Calculations on trigonal HfMoS3Te (P3m1) with rVV10 yield an average volume per atom of 22 A^3/atom. Calculations on α-calcium difluoride with LDA yield an average volume per atom of 13 A^3/atom. As measured, it has a volume of 13.58 Å³/atom (diffraction). Calculations on VMo (Pm-3m) with WC yield an average volume per atom of 14 A^3/atom. Calculations on hexagonal LaCuSb (P63/mmc) with N12 yield an average volume per atom of 24 A^3/atom.